Calculated properties

| crystal | space group | theory | volume [Å³ per atom] | measured |
|---|---|---|---|---|
| PbMg8Be7Te16 | I-4 | HSEsol | 28.3 | - |
| Pb8Ti7GeO32 | Fmm2 | HSE | 11.9 | - |
| NaScTiO4 | Pmc21 | r2SCAN+rVV10 | 10.8 | - |
| MnCo | Pm-3m | r2SCAN+rVV10 | 11.3 | - |
| BaSrTi2O6 | P4/mmm | HSE | 12.2 | - |
| Mg3In2S6 | R3 | r2SCAN+rVV10 | 24.4 | - |
| Pd6CuGa2 | P42/mnm | r²SCAN | 14.2 | - |
| Mo2IrB2 | Pnnm | r²SCAN | 11.2 | volume 11.20 Å³/atom (diffraction) |